Simulation summary

Ba substituting for La (3-fold site) in La5Ru2Zn (Fmmm) (1 in 20) was studied in r2SCAN, where its electronic density of states near the Fermi level (within about 0.4 eV) equals 0.859 states/eV per atom.
Mn4Sr2SiGe3 (Amm2, orthorhombic) was studied in PBEsol (remark: doubtful: it relaxed to a cell whose proportions differ from the given one's by over 8%), where its electronic density of states near the Fermi level (within about 0.4 eV) equals 0.592 states/eV per atom, its spin polarisation of the electronic states near the Fermi level equals -31.00 %, its polycrystalline shear modulus in the Voigt-Reuss-Hill approximation equals 56.53 GPa, its E_Hill equals 136.8 GPa, its highest Gamma-point phonon wavenumber of the calculated cell equals 358.9 cm⁻¹ and its largest single-site spin moment (m_max) equals 2.119 μB.
Within r2SCAN, Ru_Ni in awaruite (FeNi3) (sublattice concentration 1/24) is found to have an electronic density of states near the Fermi level (within about 0.4 eV) of 0.603 states/eV per atom, a spin polarisation of the electronic states near the Fermi level of -49.24 %, a total spin moment per cell of 43.06 μB and a largest single-site spin moment (m_max) of 3.213 μB.
Within vdW-DF-cx, Ga_Au in AuPtRhTi (I-4m2, tetragonal) (sublattice concentration 1/8) is found to have an electronic density of states near the Fermi level (within about 0.4 eV) of 0.544 states/eV per atom.
Within vdW-DF2, Pd2ZrHfGe4 (P4mm, tetragonal) is found to have an electronic density of states near the Fermi level (within about 0.4 eV) of 0.545 states/eV per atom.
PtNbGe (Pnma, orthorhombic) was studied in r2SCAN+SOC, where its electronic density of states near the Fermi level (within about 0.4 eV) equals 0.557 states/eV per atom.
Within HSEsol, BiSc6O12 (R-3, rhombohedral) is found to have an electronic density of states near the Fermi level (within about 0.4 eV) of 0.425 states/eV per atom.
Within PBEsol, Sn3ZnTe4 (P4/mmm, tetragonal) is found to have an electronic density of states near the Fermi level (within about 0.4 eV) of 0.244 states/eV per atom.
Within HSE03, Li_Cu (next to 8 Al, 5 Cu and 1 Ir) in Al8Cu3Co4Ir (Pmm2, orthorhombic) (sublattice concentration 1/6) is found to have an electronic density of states near the Fermi level (within about 0.4 eV) of 0.227 states/eV per atom, a spin polarisation of the electronic states near the Fermi level of 1.66 %, a total spin moment per cell of 6.734 μB and a largest single-site spin moment (m_max) of 1.319 μB.
Pb substituting for Sb in La2Ni4SbAs3 (P-4m2) (1 in 4) was studied in PBEsol, where its electronic density of states near the Fermi level (within about 0.4 eV) equals 0.550 states/eV per atom.
Ca_Y^{0} (site 1 of 2) in Y3Ca2S6 (C2/m, monoclinic) (33 atoms per supercell) was studied in SG4, where its electronic density of states near the Fermi level (within about 0.4 eV) equals 0.195 states/eV per atom.
As measured, Pd3Fe (ordered AuCu3 type, Pm-3m) has an ordered moment of 2.73 μB (for Fe). Within PBEsol, Pd3Fe (P6_3/mmc, hexagonal) is found to have an electronic density of states near the Fermi level (within about 0.4 eV) of 0.875 states/eV per atom, a spin polarisation of the electronic states near the Fermi level of -41.93 % and a largest single-site spin moment (m_max) of 3.288 μB.
Within r2SCAN, Sc8PTe3S3 (R-3m) is found to have an electronic density of states near the Fermi level (within about 0.4 eV) of 0.484 states/eV per atom.
Within LDA, WMoNb2V4Te16 (Amm2, orthorhombic) is found to have an electronic density of states near the Fermi level (within about 0.4 eV) of 0.571 states/eV per atom, a spin polarisation of the electronic states near the Fermi level of -9.08 % and a largest single-site spin moment (m_max) of 1.044 μB.
Cu_Al^{0} (site 3 of 4) in Al7Cu (P4/mmm, tetragonal) (32 atoms per supercell) was studied in PBEsol, where its electronic density of states near the Fermi level (within about 0.4 eV) equals 0.377 states/eV per atom.
Within r2SCAN+SOC, Cu6Pd6Y (C2/m, monoclinic) is found to have an electronic density of states near the Fermi level (within about 0.4 eV) of 0.311 states/eV per atom.
Within r2SCAN+D3(BJ)-ATM, Pt_Ag in Al8Cu3Ag2 (Cmmm, orthorhombic) (sublattice concentration 1/4) is found to have an electronic density of states near the Fermi level (within about 0.4 eV) of 0.241 states/eV per atom.
Within r2SCAN, La2Y2O (P4/mmm) is found to have an electronic density of states near the Fermi level (within about 0.4 eV) of 0.936 states/eV per atom.
Zn_Pd (4-fold site) in Pd3La2MgAs4 (C222, orthorhombic) (sublattice concentration 1/9) was studied in r2SCAN, where its electronic density of states near the Fermi level (within about 0.4 eV) equals 0.266 states/eV per atom.
Within PBEsol, H_i^{0} in rutile-type ruthenium dioxide (24 atoms per supercell) is found to have an electronic density of states near the Fermi level (within about 0.4 eV) of 0.634 states/eV per atom.
Ir2La3 (R-3, rhombohedral) was studied in HSE06, where its electronic density of states near the Fermi level (within about 0.4 eV) equals 0.646 states/eV per atom.
Within r2SCAN+rVV10, Cu_Ir in ZnNiIrTa (I-4m2, tetragonal) (sublattice concentration 1/8) is found to have an electronic density of states near the Fermi level (within about 0.4 eV) of 0.489 states/eV per atom.
V_Ti^{0} in Ag2Co4NbTi (P-4m2, tetragonal) (32 atoms per supercell) was studied in r2SCAN (remark: doubtful), where its electronic density of states near the Fermi level (within about 0.4 eV) equals 0.682 states/eV per atom, its spin polarisation of the electronic states near the Fermi level equals -36.39 %, its total spin moment per cell equals 6.849 μB and its largest single-site spin moment (m_max) equals 1.463 μB.
Within r2SCAN, C_i^{0} in Ag2LaSrGe2 (P-3m1, trigonal) (24 atoms per supercell) is found to have an electronic density of states near the Fermi level (within about 0.4 eV) of 0.429 states/eV per atom.
V_O^{0} in In3La9O2 (P-3m1, trigonal) (28 atoms per supercell) was studied in r2SCAN+rVV10, where its electronic density of states near the Fermi level (within about 0.4 eV) equals 0.967 states/eV per atom.
Within PBEsol, Zn substituting for Pd in Pd2B (Pnnm) (1 in 16) is found to have an electronic density of states near the Fermi level (within about 0.4 eV) of 0.245 states/eV per atom.
Within SOGGA, Va_Ga^{0} in GaV3N (Cmcm, orthorhombic) (30 atoms per supercell) is found to have an electronic density of states near the Fermi level (within about 0.4 eV) of 0.828 states/eV per atom.
Within r2SCAN+rVV10, Ge3Sb2Se3Te3 (Cm) is found to have an electronic density of states near the Fermi level (within about 0.4 eV) of 0.223 states/eV per atom.
A neutral C interstitial in W3Mo5 (Im-3m) (32-atom cell) was studied in r2SCAN+SOC, where its electronic density of states near the Fermi level (within about 0.4 eV) equals 0.558 states/eV per atom.
V_Pt^{0} in Al3CuNiPt (P3m1, trigonal) (36 atoms per supercell) was studied in r2SCAN-L, where its electronic density of states near the Fermi level (within about 0.4 eV) equals 0.271 states/eV per atom.
S substituting for Se (site 2 of 4) in TaPt3Se8 (P-3m1) (1 in 24) was studied in HSE06+D3(BJ), where its electronic density of states near the Fermi level (within about 0.4 eV) equals 0.158 states/eV per atom.
V_Rh^{0} (site 3 of 3) in Rh3Ir2 (P-1, triclinic) (30 atoms per supercell) was studied in PBEsol (remark: doubtful: it relaxed to a cell whose proportions differ from the given one's by over 8%), where its electronic density of states near the Fermi level (within about 0.4 eV) equals 1.146 states/eV per atom.